Calculated properties

Task: estimate the DFT-PBEsol result for an atomically thin sheet of Hf1 Se2 Te2 V1 (uniaxial strain ε_xx = +1%, x ∥ shortest lattice vector).
Answer: magnetic moment 0.23 μB/atom

Q: What does PBE+U give for AlB2-type HoB2?
A: The magnetic moment is 1.36 μB/atom.
When it is measured, the saturation moment per atom is 3.003 μB (single crystal, 2 K, SQUID magnetization at 5 T along the easy axis).

Q: What does r2SCAN+rVV10 give for the cobalt chloride CoCl2 [C2/m, No. 12] (lattice fixed to that of FeCl2)?
A: The magnetic moment is 0.00 μB/atom.

Task: estimate the HSEsol result for Li2CoMn3O8 [R3m].
Answer: magnetic moment 0.43 μB/atom

Task: estimate the DFT (LDA) result for the Fe-Pt-Ni compound Fe2PtNi [Pmm2, No. 25].
Answer: magnetic moment 1.58 μB/atom

Q: What does DFT (LDA) give for the Rh-Ni compound RhNi2 [P-3m1, No. 164]?
A: The magnetic moment is 0.47 μB/atom.

Q: What does SCAN give for FeYAsS [P4/nmm] (spins ferromagnetic)?
A: The magnetic moment is 0.59 μB/atom.

Task: estimate the DFT-r2SCAN result for the hafnium niobium vanadium oxide HfNb2VO8 [Cmmm, No. 65] (under uniaxial strain of +1.6% in the [001] direction, other dimensions fixed).
Answer: magnetic moment 0.25 μB/atom

Q: What does DFT-PBE give for Li5Co5B2 [F-43m]?
A: The magnetic moment is 0.44 μB/atom.

Task: estimate the DFT-HSE06 result for stranskiite (CuZn2As2O8) (biaxial ε_∥ = +2.25%, (010) plane).
Answer: magnetic moment 0.08 μB/atom

Task: estimate the DFT-r2SCAN result for the Co-Al compound CoAl2 [P-3m1, No. 164].
Answer: magnetic moment 0.27 μB/atom

Task: estimate the DFT-PBEsol result for B20 MnSi [P213].
Answer: magnetic moment 0.46 μB/atom
In the lab, MnSi (P213) shows a saturation moment per atom of 0.2 μB (magnetization measurement).

Q: What does DFT-PBEsol give for L12 FePt3 (remark: not the ground state; doubtful)?
A: The magnetic moment is 1.03 μB/atom.
Experimentally, FePt3 (disordered, Fm-3m) has a saturation moment per atom of 1 μB (disordered by plastic deformation, 24.9 at.% Fe).

Q: What does r2SCAN+rVV10 give for Cl5 O4 Re2 [P1, No. 1] (biaxial ε_∥ = -0.75%, (001) plane)?
A: The magnetic moment is 0.09 μB/atom.

Q: What does DFT-HSE06 give for the indium chromium oxide InCrO3 [Pna21, No. 33] (ferromagnetically ordered)?
A: The magnetic moment is 0.60 μB/atom.

Task: estimate the DFT-PBE result for the gold iron selenide AuFeSe2 [R3m, No. 160].
Answer: magnetic moment 0.93 μB/atom

Q: What does DFT (LDA) give for the vanadium iodide VI2 [P-3m1, No. 164]?
A: The magnetic moment is 1.00 μB/atom.

Q: What does DFT-PBE give for the Mn-Fe-Co-Ni compound MnFe3Co2Ni2 [Fmmm, No. 69] (biaxial ε_∥ = -1%, (001) plane)?
A: The magnetic moment is 2.04 μB/atom.

Q: What does DFT-PBEsol give for the strontium zirconium ruthenium oxide Sr2ZrRuO6 [I4/m, No. 87]?
A: The magnetic moment is 0.20 μB/atom.

Task: estimate the DFT-r2SCAN result for spinel CoFe2O4 [Fd-3m, No. 227].
Answer: magnetic moment 1.86 μB/atom
Experiment gives it a saturation moment per atom of 0.529 μB (spinel).

Task: estimate the PBE+D3(BJ) result for the vanadium platinum telluride VPtTe4 [P2/m, No. 10].
Answer: magnetic moment 0.27 μB/atom

Task: estimate the DFT-r2SCAN result for the magnesium cadmium vanadium oxide Mg2CdV2O8 [P21/c, No. 14].
Answer: magnetic moment 0.00 μB/atom

Q: What does HSEsol give for antiperovskite Fe3RhN?
A: The magnetic moment is 2.00 μB/atom.
Measurements on Fe3RhN (Pm-3m) find a saturation moment per atom of 1.66 μB (powder, saturation magnetisation).

Task: estimate the DFT-PBE result for the Fe-Co-Pt-Ni compound FeCoPtNi [Pmmm, No. 47].
Answer: magnetic moment 1.38 μB/atom
Experimentally, Fe0.25Co0.25Ni0.25Pt0.25 (alloy, Fm-3m) has a saturation moment per atom of 1.456 μB (50 K, isothermal magnetization curve).